Simulation summary

Crystal	Space group	Case	Method	Calculated band gap [eV]	experiment
Y3LuC3	Cc	in the LuSc3C3 lattice	DFT (PBEsol)	0.00	-
K3VTe4	I-43m	-	GW (G₀W₀@r2SCAN)	1.95	-
SiTe2	Pa-3	-	TPSS	0.00	-
In7Te10	R32	under biaxial strain of +0.75% in the (0001) plane	r2SCANh	1.86	-
SnGaF5	C2/c	-	hybrid DFT (HSE06)	4.92	-
NiCuAl4	P3m1	-3% biaxial strain in the (10-10) plane, other dimensions held	SCAN+rVV10	0.00	-
Tl2CdGeO4	I-4	in the K2CdGeO4 lattice	DD-RSH-CAM	3.20	-
LiScTi2O6	R3	-	DD-RSH-CAM	6.07	-
ordered TaSi0.5Ge1.5	C2	-	LAK	0.00	TaSi0.5Ge1.5 (alloy): band gap 0 eV (metallic, no gap)
1T-hafnium disulphide	P-3m1	-1% [0001] uniaxial strain	HSE06+D3	1.93	HfS2 (P-3m1): band gap 1.96 eV (n-type)
CsRb2AsO4	I-42m	-	r2SCANh	4.72	-
MgBeZn4S6	Cm	-1% uniaxial strain along [100]	hybrid DFT (HSE06)	3.84	-
VCo	Pm-3m	-1.5% [111] uniaxial strain	DFT-LDA	0.00	-
alpha-quartz silicon dioxide	-	-	HSE06@PBE	7.67	band gap 8.6 eV (XPS valence edge plus core-level electron energy loss onset)
Fe3GaN	Cmcm	+1% biaxial strain in the (001) plane	DFT (PBEsol)	0.00	-
Li2Ta2SeTe3	P3m1	-	hybrid DFT (HSE06)	0.91	-
hexagonal strontium nickelate	P63/mmc	+1.5% [1-100] uniaxial strain	DFT (PBEsol)	1.04	-
C4H4N8	P21/c	-	HSE06+D3(BJ)	3.45	-
PtPdSi2	P21/m	-	optB88-vdW	0.00	-
LaCuV2O7Cl	P4/mmm	-	DFT (PBEsol)	0.00	-
TaNbSi3C5	P3m1	-	PBEsol+SOC	0.00	-
W3Se4Te2	P3m1	at a pressure of 3 GPa	MN15	2.39	-
Cd6S2SeTe3	P3m1	-1% uniaxial strain along [0001]	SOGGA11-X	2.55	-
ordered Rb0.5Li1.5S	C2/m	-	hybrid DFT (HSE06)	4.20	-